Simulation summary

## La₂URu₂ (space group P4/mbm, tetragonal)
DFT (r2SCAN) results
E_form: -0.2 eV/atom

## CaMg₃Cu (space group Pnma, orthorhombic)
DFT (r2SCAN) results
volume: 23 A^3/atom

## HfAl₄C₄ (space group P3̄m1, trigonal), isolated Se solute atom
DFT (r2SCAN) results
heat of solution of selenium on the carbon sublattice: -0.49 eV
heat of solution of selenium on the carbon sublattice at the solubility limit: 1.02 eV
relaxation volume of Se on the C site: 13.0 Å^3

## PrMnO4 (space group I41/amd)
DFT (r2SCAN) results
remark: 4f moments left out
maximum on-site magnetic moment: 1.43 Bohr magnetons
volume magnetization μ_0M: 0.00 T
energy of the lowest non-ferromagnetic order relative to the ferromagnetic state: -8 meV per magnetic atom

## YZrRu2 (space group P4/mmm), (111) surface
DFT-PBEsol results
E_surf: 2.2 J/m²

## GaAlN2 (space group Pna21)
DFT (r2SCAN) results
r2SCAN high-frequency relative permittivity: 4.75
experiment: Al0.5Ga0.5N (alloy, P63mc): electronic permittivity 4.4 (film, in the basal plane, infrared ellipsometry)

## lithium hafnate (space group C2/m, monoclinic)
r²SCAN+rVV10 results
magnetization M: 0.0 μB/atom

## Cu2GaBS4 (space group I-4)
an optimally tuned hybrid (PBE-based, with a spin-orbit correction) results
excess of the minimum direct energy gap over E_g as predicted by the optimally tuned hybrid: 0.00 eV

## K₃U₄O₁₂ (space group Im3̄m, cubic)
r²SCAN+rVV10 results
E_form: -3.2 eV/atom

## HfZrC₂ (space group P4/mmm, tetragonal)
RPA on RPBE's orbitals, for r²SCAN+rVV10's lowest face results
γ_RPA: 2.04 J/m²

## Sc2SbP (space group R-3m)
DFT (r2SCAN) results
E_form: -1.4 eV/atom

## Sr₂H₂Te (space group I4/mmm, tetragonal)
an estimate of Ce³⁺'s light (PBEsol ΔSCF and a learned potential's force constants) results
estimated Ce³⁺ Stokes shift: 0.43 eV
estimated FWHM of each of the two Ce³⁺ emission bands at 300 K: 323 meV